We ran PBEsol on Li2TaNbO6 in #148 ((0001) biaxial strain, ε = -1%) and found that its effective mass of electrons is 0.61 m_0.
We ran PBE on CaTiO3 in R3m and found that its effective mass of electrons is 1.13 m_0.
We ran PBEsol on Sc2In2GaN5 in #160 and found that its effective mass of electrons is 0.47 m_0.
When TeGeO4 in #65 is calculated with LDA+U, the effective mass of electrons is 0.85 m_0.
We ran PBE on Si2GeO6 in #5 and found that its effective mass of electrons is 0.55 m_0.
When Sc3AlN4 in #6 (lattice fixed to that of In3AlN4) is calculated with PBEsol (remark: doubtful), the effective mass of electrons is 1.13 m_0.
We ran PBEsol on BaCaZr2O6 in P4/mmm (on the lattice of BaSrZr2O6) and found that its effective mass of electrons is 0.50 m_0.
We ran LDA on Pb2SSe in #160 and found that its effective mass of electrons is 0.34 m_0.
When Ca3ZrTi2O9 in #123 is calculated with PBEsol, the effective mass of electrons is 0.60 m_0.
We ran LDA on a sheet of WMoS3Se and found that its effective mass of electrons is 0.40 m_0.
We ran PBEsol on Mg5STe4 in R3m and found that its effective mass of electrons is 0.23 m_0.
When Cd2ZnTe3 in #8 (uniaxial [001] strain of -0.5%) is calculated with BLYP+D3, the effective mass of electrons is 0.06 m_0.
When Pb3HgS3Se in Pm is calculated with PBEsol (remark: doubtful: the gap is so narrow that the bands may be inverted), the effective mass of electrons is 0.38 m_0.
When TiGeO4 in #31 (lattice fixed to that of SnGeO4) is calculated with PBE+U, the effective mass of electrons is 0.40 m_0.
We ran r²SCAN+rVV10 on WMo3Te8 in #44 (remark: doubtful) and found that its effective mass of electrons is 0.48 m_0.
We ran PBE+D3(BJ) on Ga3Al3As5Sb in #8 and found that its effective mass of electrons is 0.07 m_0.
We ran PBE on Cs2In2Br3F3 in R3m (+1.2% biaxial strain in the (0001) plane) and found that its effective mass of electrons is 0.63 m_0.
When BaLi2Se2 in #139 is calculated with PBE (remark: doubtful), the effective mass of electrons is 0.46 m_0.
We ran LDA on Hf3ZrO8 in #25 (+1% [001] uniaxial strain, lateral dimensions fixed) and found that its effective mass of electrons is 0.92 m_0.
When Pb2TiSnO6 in #38 is calculated with PBEsol+U, the effective mass of electrons is 0.41 m_0.
When W2Mo2S7Se in #6 ((001) biaxial strain, ε = -2.4%) is calculated with vdW-DF2 (remark: doubtful), the effective mass of electrons is 0.71 m_0.
We ran PBEsol on zinc-blende ZnS in #216 (+1.6% [001] uniaxial strain, lateral dimensions fixed) and found that its effective mass of electrons is 0.17 m_0. In the lab, unstrained ZnS (F-43m) shows an electron mass of 0.2 m_e (infrared cyclotron resonance in pulsed fields).
We ran PBEsol on Zn2HfSnO6 in R3 (-2.4% biaxial strain in the (11-20) plane) and found that its effective mass of electrons is 0.30 m_0.
When CsLiCrO4 in #216 ((111) biaxial strain, ε = -1.5%) is calculated with PBE, the effective mass of electrons is 3.55 m_0.
We ran LDA on NaLiNb2O6 in #146 (uniaxial [0001] strain of -3%) (remark: doubtful) and found that its effective mass of electrons is 1.41 m_0.
We ran PBE+D3(BJ) on Mo2Se3Te in #156 and found that its effective mass of electrons is 0.52 m_0.
We ran GLLB-SC on Mg3CdO4 in #221 ((001) biaxial strain, ε = -1%) and found that its effective mass of electrons is 0.32 m_0.
We ran PBEsol on TiSiC2 in #156 and found that its effective mass of electrons is 0.89 m_0.
When KCdCl3 in #221 is calculated with PBE, the effective mass of electrons is 0.25 m_0.
We ran GLLB-SC on NaAsF6 in #225 and found that its effective mass of electrons is 1.45 m_0.
We ran vdW-DF-cx on ZnSnO2 in #99 and found that its effective mass of electrons is 0.51 m_0.
We ran LAK on Mg3Hf2O7 in #36 ((001) biaxial strain, ε = +3%) and found that its effective mass of electrons is 0.43 m_0.